| crystal | space group | case | functional | result | experiment |
|---|---|---|---|---|---|
| Mn1 O1 | R-3m | (0001) plane strained biaxially by -2.4% | MACE-MPA-0 (machine-learned potential) | average volume per atom 11.3 Å³/atom | unstrained Mn1 O1 (Fm-3m): volume = 11.02 Å³/atom (diffraction) |
| Au5 Pd1 | P4/mmm | - | BLYP | average volume per atom 19.0 Å³/atom | - |
| Bi1 O6 Pb1 Sb1 Sr1 | F-43m | - | DFT-HSE06 | theoretical band gap 2.22 eV | - |
| C6 Si5 Ta1 | P-4m2 | - | GFN1-xTB (tight binding) | average volume per atom 11.7 Å³/atom | - |